DFT results

| Formula | Symmetry | Functional | Bulk modulus [GPa] | measured |
|---|---|---|---|---|
| Ti3Pt2NiGe3 | No. 119 | DFT (PBE) | 148 | - |
| ScInN2 | R-3m | MACE-MPA-0+D3(BJ) (machine-learned potential) | 180 | - |
| delta-HfN | - | CHGNet 0.3.0 (machine-learned potential) | 248 | bulk modulus = 260 GPa |
| Co3RuSi8 | Pm-3m | DFT-LDA | 201 | - |
| Cd2Zn2Te3Se | Fmm2 | MACE-MPA-0+D3(BJ) (machine-learned potential) | 48 | - |
| Ge3C | P3m1 | PET-OMAD-S (machine-learned potential) | 97 | - |
| Au4Al7Ga | P-43m | SevenNet-l3i5 (machine-learned potential) | 96 | - |
| NbSnS4 | No. 10 | optB88-vdW | 38 | - |
| Ba2ZrTiO6 | No. 225 | DFT (PBE) | 156 | - |
| HfTi3Si2Ge2 | No. 6 | PET-OMat-S (machine-learned potential) | 136 | - |
| CdZnSb3I | Cc | DFT-LDA | 34 | - |
| NiPd3SiGe3 | No. 6 | PET-OMat-S (machine-learned potential) | 128 | - |
| Ti7Nb3Si6 | No. 189 | SevenNet-0 (machine-learned potential) | 146 | - |
| rock-salt CaTe | Fm-3m | DFT (PBE) | 37 | bulk modulus = 42 GPa (powder) |
| Al4AsP3 | P-43m | PET-OMAD-S+D3(BJ) (machine-learned potential) | 83 | - |
| rock-salt AlN | - | DFT (PBE) | 251 | bulk modulus = 295 GPa (powder, diamond anvil cell equation of state) |
| Zr3CN2 | No. 71 | PET-MAD-S 1.6 (machine-learned potential) | 215 | - |
| ZrSnGe2O8 | No. 21 | DFT (PBEsol) | 170 | - |
| SiGe3N4O2 | No. 1 | MACE-MPA-0 (machine-learned potential) | 95 | - |
| ordered Mg0.5Cd0.5Cl2 | No. 12 | SevenNet-l3i5+D3(BJ) (machine-learned potential) | 21 | - |
| Fe2Co3Ni3 | No. 115 | EAM (force field) | 160 | - |
| SnGe2Si21 | No. 35 | PET-MAD-S 1.6 (machine-learned potential) | 77 | - |
| pyrochlore Lu2Zr2O7 | No. 227 | SevenNet-l3i5 (machine-learned potential) | 166 | - |
| WCu5 | No. 182 | PET-OMat-S (machine-learned potential) | 164 | - |